Computed values

RbPSe6 (Pca21) by rev-vdW-DF2 -> calculated minimum direct band gap 1.65 eV
delafossite LaCuO2 (R-3m) by rev-vdW-DF2 -> a-axis length 3.841 Å, c-axis lattice parameter 16.984 Å; vs lab value: a = 3.833, c = 17.092 Å (delafossite)
NbCo3 (P63mc) by BEEF-vdW -> a-axis length 4.739 Å, c-axis lattice parameter 15.594 Å
chalcostibite CuSbS2 (Pnma) by r2SCAN meta-GGA -> energy of cohesion 3.39 eV/atom
spinel LiTi2O4 by DFT-LDA -> net spin moment 0.0 Bohr magnetons per atom
LiNO3 (R-3c) by vdW-DF3-opt2 -> a-axis length 4.686 Å, c-axis lattice parameter 14.887 Å; vs lab value: a = 4.68, c = 15.23 Å (G0_1 type)
CuAu-type NbIr by B3LYP -> C33 461 GPa, C44 111 GPa, C66 43.6 GPa
B2 LaAg, structure relaxed at the r²SCAN level by RPA -> bulk modulus B 59 GPa; vs lab value: bulk modulus 48.9 GPa (270 K, from measured elastic constants)
ZnAs (Pbca) by DFT (PBE) -> average volume per atom 20 A^3/atom; vs lab value: volume 19.49 Å³/atom (300 K, diffraction)
barium nickel tantalate (Ba3NiTa2O9) (P-3m1) by B3LYP -> calculated minimum direct band gap 5.30 eV
spinel Yb2CdS4 by r2SCAN meta-GGA -> a-axis length 11.120 Å; vs lab value: a = 11.055 Å (experimental value from ICSD)
rock-salt silver chloride (Fm-3m) by PET-OMat (a learned potential that was trained on PBE), at its own relaxed structure and not DFT's -> average volume per atom 22 A^3/atom; vs lab value: volume 21.33 Å³/atom (diffraction)
Eu (Im-3m) by optB88-vdW -> longitudinal sound velocity 2.13 km s⁻¹, transverse elastic wave velocity 1.19 km s⁻¹, ΘD 108 K; vs lab value: Eu (bcc, Im-3m): Debye temperature 127 K (0 K)
potassium hydride (KH) (Fm-3m) by rVV10 -> a-axis length 5.588 Å; vs lab value: a = 5.708 Å (fcc)
marcasite-type ruthenium diarsenide (Pnnm) by vdW-DF3-opt2 -> average volume per atom 17 A^3/atom; vs lab value: volume 16.61 Å³/atom (diffraction)
C14 YOs2 (P63/mmc) by r2SCAN+rVV10 -> net spin moment 0.0 Bohr magnetons per atom